hexagonal Hf3Cu4Si2 (P-62m, #189) by DFT-r2SCAN -> volume-normalised absorption cross-section of a small spherical particle in water over 400–700 nm 12 μm²/μm³, volume-normalised absorption cross-section of a small spherical particle in water over 700–1350 nm 4.7 μm²/μm³
HfCu5Zn7 (Imm2) by DFT-r2SCAN -> volume-normalised absorption cross-section of a small spherical particle in water over 400–700 nm 21 μm²/μm³, volume-normalised absorption cross-section of a small spherical particle in water over 700–1350 nm 3.1 μm²/μm³
monoclinic ZnSO4·4H2O (P21/c, #14) by r2SCAN+rVV10 -> electron occupation of the 3d subshell per zinc atom 10, occupied Zn 3d band centre relative to the VBM -3.31 eV, electron occupation of the 1s subshell per hydrogen atom 0.4, occupied H 1s band centre relative to the VBM -6.88 eV, electron occupation of the 3p subshell per sulfur atom 1.2, occupied S 3p band centre relative to the VBM -5.92 eV
triclinic Pd(O2)Cl2 (P-1, #2) by r2SCAN+rVV10 -> magnetic moment per atom 0.0 μ_B/atom
orthorhombic Sc6Ni5Ru (Cmmm, #65) by DFT-r2SCAN -> volume per atom 16 Å³ per atom
orthorhombic Ag2ZnGeS4 (Pmn21, #31) by r2SCAN shifted to the HSE06 gap -> n (E ∥ a, λ = 589 nm) 2.60, refractive index n along [010] at λ = 589 nm 2.69, n_c(589 nm) 2.70
orthorhombic CaAu (Pnma, #62) by DFT-r2SCAN -> elastic constant C11 65.3 GPa, elastic constant C12 45.8 GPa, elastic constant C13 35.8 GPa, elastic constant C22 85.0 GPa, elastic constant C23 47.4 GPa, elastic constant C33 85.2 GPa
orthorhombic Sc3CuAl3 (Imm2, #44) by DFT-r2SCAN -> volume per atom 19 Å³ per atom
orthorhombic BaYON (Pca21, #29) by DFT-r2SCAN -> ΔE_hull 137 meV per atom, E_coh 5.67 eV atom⁻¹, ρ_calc 5.07 g/cc
triclinic Y[B(OH)4](SO4)·2H2O (P-1, #2) by r2SCAN+rVV10 shifted to the HSE06 gap -> index of refraction at 589 nm for light polarized 18° from the c-axis 1.56, refractive index at 589 nm in a direction 44° from the b axis 1.57, principal refractive index at 589 nm (36° from a) 1.57
orthorhombic Y2Hf5Ir3 (Cmc21, #36) by DFT-r2SCAN -> density of states at the Fermi energy including spin-orbit interaction 0.79 per eV per atom, cohesive energy E_c including the spin-orbit interaction 6.47 eV atom⁻¹
tetragonal NbNiRhPt (I-4m2, #119) by DFT-r2SCAN -> g(E_F) 0.79 per eV per atom
orthorhombic Gd2B3C2 (Cmmm, #65), Gd-155 Mossbauer data by DFT-r2SCAN -> Gd IS (vs. SmPd3 source) 0.55 mm/s, Gd Mössbauer quadrupole coupling constant e²qQ 6.63 mm/s, EFG tensor eigenvalue V_zz for Gd 15.1 ×10²¹ V/m², EFG asymmetry parameter η at the Gd site 0.51
orthorhombic Fe5RhAl6 (Cmmm, #65) by DFT-r2SCAN -> incompressibility 148 GPa
tetragonal BiZnO2F (P4mm, #99) by DFT-r2SCAN -> modulus of the zinc nuclear quadrupole coupling e²Qq/h 8.87 MHz, highest Zn NQR frequency 2.66 MHz, EFG tensor eigenvalue V_zz for O 3.55 ×10²¹ V/m², EFG asymmetry parameter η at the O site 0.57, modulus of the oxygen nuclear quadrupole coupling e²Qq/h 2.20 MHz, highest O NQR frequency 0.624 MHz
orthorhombic CaLaGa2 (Amm2, #38) by DFT-r2SCAN -> electron occupation of the 4p subshell per gallium atom 2.5, occupied Ga 4p band center relative to the Fermi level -1.47 eV
RbNa2AgBr4 (Cmcm) by r2SCAN+rVV10 shifted to the HSE06 gap -> n (E ∥ a, λ = 589 nm) 1.79, refractive index n along [010] at λ = 589 nm 1.78, n_c(589 nm) 1.77
hexagonal WRu7 (P-6m2, #187) by DFT-r2SCAN -> avg. Bader vol. (W) 13.1 Å³, avg. Bader vol. (Ru) 13.9 Å³
monoclinic Tl3NpBr7 (Cm, #8) by r2SCAN+rVV10 -> theoretical E_g^dir 1.06 eV, theoretical band gap with SOC 0.98 eV
trigonal Li3TbBi2 (P-3m1, #164) by DFT-r2SCAN -> real permittivity ε′ at 633 nm 10, Im(ε) at 633 nm 17
Th3N4 (R-3m) by DFT-HSE06 -> theoretical E_g^dir 2.86 eV, theoretical band gap with SOC 2.28 eV, theoretical E_g^dir (with SOC) 2.76 eV; vs experiment: band gap = 1.7 eV
monoclinic CsSr2YBr8 (P2/m, #10) by r2SCAN+rVV10 -> ΔE_hull 97 meV per atom, E_coh 3.94 eV atom⁻¹, ρ_calc 3.75 g/cc
triclinic C3H9Cl2N5 (P-1, #2) by r2SCAN+rVV10 -> hole eff. mass (5° from a) 3.2 m0, effective hole mass along a direction 8 degrees from the crystallographic b axis 15 m0, m* of holes at 4° from the normal to (001) 44 m0
triclinic C17H26N2O9 (P1, #1) by r2SCAN+rVV10 -> formation enthalpy -0.4 eV atom⁻¹
tetragonal Sr2CaAu4Ga3 (P-4m2, #115) by DFT-r2SCAN -> imaginary dielectric function ε_2 (interband only) at 0.5 eV 83, imaginary dielectric function ε_2 (interband only) at 0.75 eV 61, imaginary dielectric function ε_2 (interband only) at 1 eV 28, imaginary dielectric function ε_2 (interband only) at 1.25 eV 20, imaginary dielectric function ε_2 (interband only) at 1.5 eV 25, imaginary dielectric function ε_2 (interband only) at 2 eV 12
NdPt (Pnma) by DFT-r2SCAN -> avg. Bader vol. (Nd) 19.8 Å³, avg. Bader vol. (Pt) 28.3 Å³
orthorhombic Ba2Ag5Al3 (Ibam, #72) by DFT-r2SCAN -> partial DOS of Ba 5d states at E_F per eV and Ba atom 0.62, partial DOS of Ag 4d states at E_F per eV and Ag atom 0.057, partial DOS of Al 3p states at E_F per eV and Al atom 0.82
LiSn(PO4)(OH) (P-1) by DFT-r2SCAN -> effective electron mass at 27° to the [111] direction 0.66 m0, effective electron mass at 20° to the [1−10] direction 1.3 m0, effective electron mass at 9° to the [10−1] direction 1.8 m0
orthorhombic Er3FeGe3 (Cmcm, #63) by DFT-r2SCAN -> resistivity × MFP, worst axis 39.0 ×10⁻¹⁶ Ω m², transport spin polarisation 32 %
orthorhombic Sr2NiGe3 (Fmmm, #69) by DFT-r2SCAN -> imaginary dielectric function ε_2 (interband only) at 0.5 eV 30, imaginary dielectric function ε_2 (interband only) at 0.75 eV 31, imaginary dielectric function ε_2 (interband only) at 1 eV 17, imaginary dielectric function ε_2 (interband only) at 1.25 eV 11, imaginary dielectric function ε_2 (interband only) at 1.5 eV 11, imaginary dielectric function ε_2 (interband only) at 2 eV 11
orthorhombic ZrTaP (Pnma, #62) by DFT-r2SCAN -> volume-normalised absorption cross-section of a small spherical particle in water over 400–700 nm 13 μm²/μm³, volume-normalised absorption cross-section of a small spherical particle in water over 700–1350 nm 4.6 μm²/μm³
Zr3Cu4Sn4 (I-42m) by DFT-r2SCAN -> g(E_F) 0.028 per eV per atom